Calculated properties

- Hf₂S₃Se, ultrathin sheet: RPBE ionization energy 6.1 eV
- AsTaO₄ in Cmmm: DFT (PBEsol) computed Eg 0.8 eV
- ZrSe₂, ultrathin sheet, ΔL/L0 = +6% along the in-plane direction orthogonal to a shortest lattice vector, other dimensions clamped: GFN1-xTB (tight binding) (remark: without LO-TO splitting) highest optical phonon frequency at Γ 191 1/cm
- NbMn2Al in Fm-3m: DFT (PBE) net spin moment 0.5 μB/atom
- TaOTe in Cmmm: DFT (PBE) cell volume per atom 19 Å³/atom
- CuAl₃ in P4/mmm: DFT (r2SCAN) (remark: doubtful) average band velocity magnitude at EF 10.61 10⁵ m/s
- Al₃Ti₂ in R3̄m: DFT (PBE) lowest q = 0 optical phonon frequency ν_opt (minus sign if imaginary) 87.68 1/cm
- GeSiO₄ in Cmmm, (001) biaxial strain, ε = +3%: WC cell volume per atom 9 Å³/atom
- Cd₂STe in R3m: DFT (PBEsol) (remark: doubtful) c44 12.43 GPa, Poisson's ratio (Voigt–Reuss–Hill average) 0.366, longitudinal sound speed in the polycrystalline material 3.525 km/s, polycrystalline transverse sound velocity 1.619 km/s, θD from elastic constants 176.2 K
- Ba₃ZrSn₂O₉ in P4/mmm: rigid-ion Morse (force field) (remark: without LO-TO splitting) highest optical phonon frequency at Γ 863 1/cm
- NdZn₂Si₂ in I4/mmm: DFT (r2SCAN) net spin moment 0.7 μB/atom
- WCrP2Br2 in P-6m2, on the lattice of WMoP2Br2: DFT-LDA electronic density of states near the Fermi level (within about 0.2 eV) 1.122 states/eV per atom, spin polarisation near the Fermi level 33.02 %, max. atomic spin moment ms 1.858 Bohr magnetons
- Sc₂Y₂AlN₅ in R3m: MACE-MPA-0 (machine-learned potential) enthalpy of formation -1.6 eV per atom
- Pb₂SSe in R3̄m, (0001) biaxial strain, ε = +0.5%: DFT (PBEsol) (remark: without LO-TO splitting) highest optical phonon frequency at Γ 187 1/cm
- GaTaC₂ in P6₃mc, in the unit cell of GaVC₂: DFT (r2SCAN) harmonic average of the effective mass of holes over crystal directions 0.803 m0
- IrNiSi₂ in Pmn2₁: r2SCAN+rVV10 enthalpy of formation -0.6 eV per atom
- Nb₃HfO₈ in Immm: DFT (PBE) (remark: doubtful: it includes the strain energy of another functional's geometry) relative energy vs. Cmmm ordering -41.46 meV atom⁻¹
- NaLiBa₂As₂ in P6̄2m: DFT (PBEsol) harmonic average of the effective mass of holes over crystal directions 0.244 m0
- NbMoS₄, ultrathin sheet, -1% equibiaxial in-plane strain: GFN1-xTB (tight binding) electronic density of states near the Fermi level (within about 0.2 eV) 0.777 states/eV per atom, strain energy per atom 1.611 meV atom⁻¹, mean normal membrane stress (tension positive) -0.978 N/m
- LaScTa₂O₈ in Cm, (001) biaxial strain, ε = +1.5%: DFT (PBEsol) strain energy per atom 4.377 meV atom⁻¹, mean in-plane normal stress in the tension-positive convention 3.467 GPa
- double perovskite Sm₂MnNiO₆: PBE+U a-axis lattice constant 5.371 Å, length of lattice vector b 5.609 Å, lattice constant c 9.354 Å, lattice angle β of the conventional cell 124.9 ° [lab value: a = 5.356, b = 5.539, c = 7.617 Å (monoclinic double perovskite, 300 K, powder XRD Rietveld, on the paper's own axes)]
- zinc blende InAs in F4̄3m, (110) biaxial strain, ε = +1%: GFN1-xTB (tight binding) lowest q = 0 optical phonon frequency ν_opt (minus sign if imaginary) 223.1 1/cm
- ZrHfMn in Imma: r2SCAN+rVV10 (remark: doubtful: it includes the strain energy of another functional's geometry) enthalpy of formation 0.1 eV per atom
- EuRu₂GaAs in I4mm, (001) biaxial strain, ε = -0.75%: DFT (PBE) net spin moment 1.4 μB/atom